Computed values

Within PBEsol, CoNiGeSi (space group No. 4) ((010)-plane biaxial strain: -3%) (remark: doubtful) is found to have a longest distance from Si to its first shell of neighbours of 2.841 Å.

Within PBEsol, Pb2HfTiS6 (space group No. 25) (remark: doubtful) is found to have a hole mass (harmonic mean over directions) of 0.579 m_e.

pyrochlore La2Ti2O7 (space group Fd-3m) was studied in PBE, where its hole mass (harmonic mean over directions) equals 0.669 m_e.

Within PBE, HfTiSi4 (space group No. 38) is found to have a longest distance from Hf to its first shell of neighbours of 3.013 Å.

schreibersite (Fe3P) (uniaxially strained by +0.5% along [001]) was studied in PBEsol, where its density of states within about 0.4 eV of the Fermi level equals 0.969 states/eV per atom, its spin polarisation near the Fermi level equals -21.84 %, its largest spin moment on one atom equals 2.054 μB, its energy relative to the unstrained cell equals 0.245 meV/atom and its uniaxial stress, positive in tension equals 1.256 GPa. In experiments on unstrained Fe3P (I-4), the ordered moment is 1.83 μB (for Fe, neutron diffraction).

rocksalt TlBr was studied in HSE06@PBE, where its theoretical band gap equals 2.52 eV. In experiments on TlBr (phase not stated), the band gap is 2.66 eV (single crystal, 4.2 K, indirect).

MgTiO3 (space group No. 12) ((001)-plane biaxial strain: +3%) was studied in rigid-ion Morse (force field), where its energy relative to the unstrained cell equals 12.91 meV/atom and its mean in-plane stress, positive in tension equals 6.390 GPa.

Within PBE, Rb2RuF6 (space group No. 164) is found to have a volume of 17.6 Å³ per atom.